Simulation summary

At the PET-MAD-S 1.6 (machine-learned potential) level, Ag3PS4 (P-43m) (+0.5% biaxial strain in the (111) plane) shows an elastic strain energy of 0.238 meV atom⁻¹ and an average in-plane normal stress (+ tensile, − compressive) of 0.351 GPa. According to DFT (PBEsol), NbNi₃ (Pm3̄n) has an average volume per atom of 12 Å3/atom. In experiments on NbNi3 (Pmmn), the volume is 12.32 Å³/atom (diffraction).